Calculated properties

| crystal | symmetry | theory | remark | E_f [eV per atom] | measured |
|---|---|---|---|---|---|
| hexagonal LuTaAs2 | P63/mmc, #194 | r2SCAN | - | -0.97 | - |
| orthorhombic MnPt5 | Cmmm, #65 | MS-B86bl | doubtful: it includes the strain energy of another functional's geometry | -0.32 | - |
| monoclinic CsLaTi2O6 | C2/m, #12 | HSE06 | - | -3.08 | - |
| monoclinic In2ZrF6 | C2/m, #12 | r2SCAN | - | -3.04 | - |
| tetragonal BaPdInZn2 | I4mm, #107 | rev-vdW-DF2 | - | -0.39 | - |
| tetragonal SrMgCu | P4/nmm, #129 | PET-OMAD-S (machine-learned potential) | - | -0.04 | - |
| orthorhombic ZrTi2O | Imma, #74 | HSE06 | doubtful: the cells may differ in a second way, such as a distortion that only some of them made, so their differences needn't come from the stated change | -1.50 | - |
| hexagonal PtCuAl2 | P-6m2, #187 | HSE06 | - | -0.53 | - |
| rhombohedral Hf2CdC | R3m, #160 | PBEsol | - | -0.59 | - |
| Ca4PAsO | I4mm | mBEEF | - | -1.86 | - |
| monoclinic magnesium antimonate | C2/m, #12 | r²SCAN+D3(BJ) | - | -1.78 | MgSb2O6 (bystromite (tetragonal), P42/mnm): formation enthalpy -1743 kJ/mol (powder, 298.15 K, high-temperature oxide melt solution calorimetry) |
| cubic PtPb2 | Fm-3m, #225 | PET-MAD-S 1.6 (machine-learned potential) | - | -0.29 | - |
| trigonal Pt2LiB | P-3m1, #164 | r2SCAN | - | -0.31 | - |
| SrYAgSSe2 | Cmcm | LDA | doubtful: it includes the strain energy of another functional's geometry | -1.62 | - |
| tetragonal CdY2Ag | P4/mmm, #123 | SG4 | - | -0.34 | - |
| orthorhombic IrPt3 | Pmmm, #47 | vdW-DF-C09 | - | 0.06 | - |